* Ca3MgF8 [Pm-3m]: vdW-DF-cx calculated Eg 6.57 eV
* ordered Ga₀.₅Al₁.₅O₃ [R3, no. 146]: GW (G₀W₀@PBE) calculated Eg 7.36 eV [measured: Ga0.5Al1.5O3 (alloy, R-3c): band gap 7.88 eV (film, XPS energy-loss onset)]
* Cd2MgSeTe2 [P3m1], (11-20) surface, 4.5 Å film: GGA-PBEsol calculated Eg 2.33 eV
* (110)-oriented Co₂PdNi surface [Pmmm, no. 47], 6.2 Å film: r²SCAN calculated Eg 0.00 eV